Computed values

When Cs4BiTaF12 (cesium bismuth tantalum fluoride) [P-3m1] (under uniaxial strain of -2% in the [1-100] direction) is calculated with SevenNet-0+D3(BJ) (machine-learned potential), the volume per atom is 22 A^3/atom. When Mg2SSe [P-4m2] (-2% (001) biaxial strain) is calculated with DFT (PBEsol), the volume per atom is 24 A^3/atom. We ran SevenNet-l3i5 (machine-learned potential) on zinc blende cadmium monosulfide (under uniaxial strain of +1% in the [111] direction) and found that its volume per atom is 26 A^3/atom. When unstrained CdS (F-43m) is measured, the volume is 24.81 Å³/atom (diffraction). When AlBP2 [P-3m1] is calculated with r²SCAN+rVV10, the volume per atom is 14 A^3/atom. We ran PBE+D3(BJ) on InSbCl3I3 [P3] and found that its volume per atom is 34 A^3/atom. We ran DFT (PBEsol) on the Ca-Pt-Cd-Pb compound Ca3Pt3CdPb [R-3m] and found that its volume per atom is 23 A^3/atom. We ran PET-OMat-S (machine-learned potential) on m-hafnium(IV) oxide (+2% (001) biaxial strain) and found that its volume per atom is 12 A^3/atom. Experimentally, unstrained HfO2 (P21/c) has a volume of 11.53 Å³/atom (diffraction). We ran vdW-DF-cx on wurtzite boron nitride (+0.8% (11-20) biaxial strain) and found that its volume per atom is 6 A^3/atom. Experimentally, unstrained BN (F-43m) has a volume of 5.91 Å³/atom (diffraction). We ran DFT (PBEsol) on Zn2HfSnO6 [R3] (+1% biaxial strain in the (0001) plane) and found that its volume per atom is 12 A^3/atom. We ran DFT (PBE) on CuPt-type InGaP2 and found that its volume per atom is 24 A^3/atom. When InAs (indium monoarsenide) [Pa-3] is calculated with r2SCAN meta-GGA, the volume per atom is 26 A^3/atom. In experiments on InAs (F-43m), the volume is 27.79 Å³/atom (diffraction). We ran PET-MAD-S 1.6 (machine-learned potential) on Sn3C2Ge [P3m1] and found that its volume per atom is 20 A^3/atom. We ran PET-MAD-S 1.6 (machine-learned potential) on CuGaSi [P4/nmm] (-3% biaxial strain in the (001) plane) and found that its volume per atom is 15 A^3/atom. When Ni3Zn3GaSb (nickel zinc gallium antimonide) [Amm2] (at p = 8 GPa) is calculated with SevenNet-l3i5 (machine-learned potential), the volume per atom is 13 A^3/atom. When ZnVAsO6 [Cm] is calculated with PET-OMat-S (machine-learned potential), the volume per atom is 13 A^3/atom. We ran SevenNet-0 (machine-learned potential) on Ge3Si [P3m1] (-3% biaxial strain in the (0001) plane) and found that its volume per atom is 22 A^3/atom. We ran PET-MAD-S 1.6 (machine-learned potential) on D0a NbNi3 and found that its volume per atom is 12 A^3/atom. Experiment gives it a volume of 12.32 Å³/atom (diffraction). We ran r2SCAN meta-GGA on In4PAs2Sb [P3m1] (P3m1 site ordering, fraction of unlike pairs = 10%) and found that its volume per atom is 29 A^3/atom. We ran PET-OMAD-S+D3(BJ) (machine-learned potential) on PbSi5N8 [Pm] and found that its volume per atom is 11 A^3/atom. When Pt6GeSi2 [P-6] (at p = 9 GPa) is calculated with MACE-MPA-0 (machine-learned potential), the volume per atom is 15 A^3/atom. We ran DFT (PBEsol) on Y3CF5 [P-62m] and found that its volume per atom is 14 A^3/atom. When BiSbSe3 [Cm] is calculated with PBE+D3(BJ), the volume per atom is 27 A^3/atom. We ran DFT (PBEsol) on SnSi4C5 [P3m1] (+3% uniaxial strain along [1-100]) and found that its volume per atom is 12 A^3/atom. When cubic triiron tetraoxide is calculated with DFT (PBEsol), the volume per atom is 10 A^3/atom. Measurements on it find a volume of 10.57 Å³/atom (diffraction). We ran DFT (PBE) on MnP-type FeP [Pnma] and found that its volume per atom is 11 A^3/atom. In the lab, it shows a volume of 11.80 Å³/atom (diffraction). When rhombohedral Sb [R-3m] (+1.2% biaxial strain in the (0001) plane) is calculated with PET-OMat-S (machine-learned potential), the volume per atom is 32 A^3/atom. In the lab, unstrained Sb (R-3m) shows a volume of 30.21 Å³/atom (299 K, diffraction). When Sr2TiSnO6 (strontium titanium tin oxide) [I4/m] is calculated with DFT (PBE), the volume per atom is 13 A^3/atom. When TlGaSeTe [P4mm] is calculated with PET-OMat-S (machine-learned potential), the volume per atom is 30 A^3/atom. When CsW3O9 (cesium tungsten oxide) [P6/mmm] (at p = 2.5 GPa) is calculated with PET-OMat-S (machine-learned potential), the volume per atom is 15 A^3/atom. We ran PET-OMat-S (machine-learned potential) on B2 MgAg [Pm-3m] and found that its volume per atom is 19 A^3/atom. As measured, it has a volume of 17.64 Å³/atom (diffraction). We ran DFT (PBE) on In2NAs [P3m1] (-0.5% (0001) biaxial strain) and found that its volume per atom is 22 A^3/atom. When RbGaO2 (rubidium gallium oxide) [Fd-3m] (+2% (001) biaxial strain) is calculated with DFT (PBEsol), the volume per atom is 18 A^3/atom.